compound	symmetry	case	functional	remark	maximum zone-center phonon frequency (no LO-TO splitting) [cm^-1]	lab value
NbN	Fm-3m	-	PBE	without LO-TO splitting	374	-
monoclinic YGaO3	#12	-	PBEsol	without LO-TO splitting	699	-
trigonal Cu2ZrN2	#164	-	PET-OMAD-S (machine-learned potential)	without LO-TO splitting	478	-
double perovskite Ba2ZnMoO6	-	at a pressure of 4 GPa	PBEsol	without LO-TO splitting	800	Ba2ZnMoO6 (Fm-3m) at ambient pressure: highest zone-centre phonon = 785 cm⁻¹ (powder, Raman)
MgZnO2	P3m1	+3% biaxial strain in the (0001) plane, other dimensions held	LDA	without LO-TO splitting	504	-
rhombohedral ordered Ge0.9Si0.1	#160	-	GFN1-xTB (tight binding)	without LO-TO splitting	312	-
tetragonal Sr3SnTi2O9	#123	-	PBE	without LO-TO splitting	760	-
tetragonal Al3Sb2As	#119	-	PET-OMat-S (machine-learned potential)	without LO-TO splitting	343	-